(213) Cr5B3 surface in I4/mcm, No. 140, no spin; r²SCAN; surface energy per unit area 3.44 J/m^2
hexagonal praseodymium trihydroxide; r²SCAN; density ρ 4.64 g cm⁻³; decomposition energy ΔEd (compound minus competing phases) -59 meV/atom; vs expt.: density = 4730 kg/m³, or 4.73 g/cm³ (hexagonal)
(11-21) niobium monoarsenide surface in P-6m2, No. 187; r²SCAN; surface energy per unit area 2.09 J/m^2
Ca2Bi2Se5 in P-3m1, No. 164; r²SCAN+rVV10; atomic volume 27.8 Å³ per atom
LiNO3 in R-3c; HSE06; computed smallest direct gap 5.58 eV
RbKAg2 in Cmcm, No. 63; r²SCAN+rVV10; atomic volume 43.2 Å³ per atom
La4ScN4 in I4/m, No. 87; r²SCAN; heat of formation -1.38 eV/atom
(021) Sr3Rh2Sn7 surface in Cmmm, No. 65; r²SCAN; surface energy per unit area 0.72 J/m^2
SrIr4Ga2Ge4 in I-42m; r²SCAN; heat of formation -0.56 eV/atom
(110) kagome-staircase nickel orthovanadate surface; r²SCAN; IP 7.19 eV
Li4Hf3S8 in R-3m; HSE06; computed E_gap 1.53 eV
(10-10) Sc2MoO6 surface in P321, No. 150; PET-MAD, on structures that it relaxed and DFT didn't (remark: on (10−10), C next to Sc, H to O and Sc); dissociative adsorption barrier of gas-phase CH4 (MLIP, on MLIP-relaxed structures) 0.84 eV; MLIP activation barrier Ea for dissociation of adsorbed CH4 at MLIP-optimized geometries 1.13 eV; CH4 dissociation TS energy from a machine-learning potential on structures it optimized 0.84 eV
TiGe16Si15S48 in P1, No. 1, gap: HSE06, wavelength: 589, thickness: 500; r²SCAN+D4 with independent particles and HSE06's gap, at long wavelengths; zero-frequency IPA refractive index n(0) 2.46; IPA birefringence Δn(0) in the static limit 0.151
Cu2MgSiS4 in I-42m; r²SCAN; bulk modulus K 81 GPa
CaLa2Bi2 in P4/mbm, No. 127; PBEsol; atomic volume 32.8 Å³ per atom
kesterite CZGeS; HSE06; computed smallest direct gap 1.91 eV; computed band-gap energy (incl. SOC) 1.90 eV; vs expt.: band gap = 2.11 eV (10 K, optical transmission)
(110) HfNi2Si3 surface in I4/mmm, No. 139, no spin; r²SCAN; electron work function 4.44 eV
Bi8SnGe7Se20 in P3m1, No. 156; r²SCAN+rVV10; heat of formation -0.33 eV/atom
Ag3Hg2In3Te8 in P-4; the study of doping limits (r²SCAN, against HSE06's band edges); n-type Fermi-level pinning position below the conduction band edge -0.15 eV; lowest Fermi level attainable by p-type doping, referenced to the VBM 0.14 eV; minimum of the electron and hole doping limits -0.15 eV
LuBi7Cd16Sb8O48 in R3; r²SCANh; magnetic moment 0.00 μB/atom
Fe14AlSi in P4/mmm, No. 123; r²SCAN; bulk modulus K 171 GPa
Sc2Au2Sn in P4/mbm, (211) surface; r²SCAN+rVV10; surface energy per unit area 1.40 J/m^2
Cu2BeSiSe4 in I-4; r²SCAN; bulk modulus K 76 GPa
(001) Hf2Ti3C4 surface in C2/m, No. 12; r²SCAN; r²SCAN adsorption energy of F -3.481 eV
(100) CeIrZn2 surface in Cmcm, No. 63; r²SCAN; surface energy per unit area 1.36 J/m^2
BaPbOTe in C2/m, No. 12; r²SCAN+rVV10; density ρ 6.24 g cm⁻³; decomposition energy ΔEd (compound minus competing phases) 85 meV/atom; crystal binding energy relative to isolated atoms 4.36 eV/atom
wurtzite magnesium monosulfide; r²SCAN; bulk modulus K 60 GPa; vs expt.: MgS (Fm-3m): bulk modulus = 78.9 GPa
(210) CaZn11 surface in I41/amd, No. 141; r²SCAN; CO2 adsorption energy ΔE_ads in the molecular state from r2SCAN -0.57 eV
(312) Ta2Cu surface in I4/mcm, No. 140; r²SCAN; electron work function 4.28 eV
WNi4 in I4/m; r²SCAN; modulus of rigidity (G) 105 GPa; elastic modulus 279 GPa; vs expt.: WNi4 (alloy, Fm-3m): Young's modulus = 253 GPa (film, nanoindentation)
Hf2SnN MAX phase in P63/mmc, dilute Mo solute; r²SCAN; solution enthalpy ΔH_sol of molybdenum 0.26 eV; heat of solution of molybdenum at its solubility limit 0.41 eV; volume change per Mo solute atom -3.4 Å3
Sr16GeSi7O32 in P1; r²SCAN0; atomic volume 13.9 Å³ per atom